formula; space group; case; experimental value; functional; remark; computed band gap [eV]
LiYSTe; P3m1; -; -; HSE06 hybrid DFT; -; 2.55
ordered In0.5Al0.5P0.5As0.5; Pmm2; -2.4% biaxial strain in the (010) plane; -; r2SCANh; -; 1.76
ordered Mg0.5Zn0.5RhN; P4/mmm; -; -; HSE12s; -; 0.00
LaTiTaO6; P-31c; -; -; DD-r2SCANH; -; 6.03
YPd2Al; P63/mmc; at 9 GPa; -; HSE06 hybrid DFT; -; 0.00
ordered W0.75Mo0.25S0.75Se1.25; P3m1; at 3 GPa; -; TASK; -; 0.69
SnCdS2; Pmmm; -; -; r2SCAN+rVV10; -; 0.00
Sc2AsO2; I4/mmm; -; -; r2SCAN+SOC; -; 0.00
ordered Mg0.25Cd0.25Zn0.5Te0.5S0.5; Cm; -; -; PBEsol+D3(BJ); -; 1.05
chalcopyrite CuGaS2; I-42d; -; band gap = 2.43 eV (chalcopyrite); HSE06 hybrid DFT; doubtful: two programs disagree under PBEsol; 2.15
ZrRh2Li; P4/mmm; +1.2% shear strain between [110] and [001]; -; HSE12; -; 0.00
SrNbNO2; Ima2; -; SrNbNO2 (alloy, I4/mcm): band gap = 1.9 eV (optical absorption edge); sX-LDA; -; 1.08
ZrNbGe; I4/mmm; -; -; HSE06 hybrid DFT; -; 0.00
CuIn4Sb4S; R3m; -; -; DFT (PBEsol); -; 0.00
PdIn2; I4/mcm; -; -; HSE12s; -; 0.00
ordered In0.25Al0.75Sb; I-42m; -; -; HSE06 hybrid DFT; -; 1.58
SnSc2Se4; R-3m; -; -; HSE12; -; 1.43
YVO4; P4/nbm; -; YVO4 (I41/amd): band gap = 3.78 eV (optical absorption); HSE12; -; 4.26
Mo3Ag; Immm; -; -; r2SCAN meta-GGA; -; 0.00
CaMg3Se4; Cm; -3.6% uniaxial strain along [010], other dimensions held; -; vdW-DF3-opt1; -; 2.52
c-hafnium(IV) nitride; -; +3% uniaxial strain along [110], other dimensions held; unstrained Hf3N4 (I-43d): band gap = 1.8 eV (at an unstated temperature, by x-ray absorption and emission); DFT (PBEsol); -; 0.90
Na2Pd3O4; Immm; +1% uniaxial strain along [001]; -; HSE06 hybrid DFT; doubtful: the k-points may have missed a band edge, or a crossing of bands; 1.95
ordered W0.5Mo0.5; P21/m; -; -; OFR2; -; 0.00
PbHg2Zn2Se5; I-4m2; -; -; r2SCAN+rVV10; -; 0.81
AgTaCl6; R-3; at 0.5 GPa; -; HISS; -; 3.83
Be2Zn2Te3Se; Pm; -; -; GW (G0W0@PBE); -; 2.43
AuZn5; P-62m; at 2.5 GPa; -; r2SCAN meta-GGA; -; 0.00
Ca3AsIBr2; P4/mmm; -; -; B1WC; -; 2.24
Ga7PSb6; I-4m2; -; -; HSEsol; -; 0.72
AgGaI4; I-4; -; -; DFT (PBEsol); -; 2.23
TiTaSi2; P2/m; on the lattice of TiTaAl2; -; BLYP; -; 0.00
Ti2V3C4; C2/m; -; -; HSE06 hybrid DFT; -; 0.00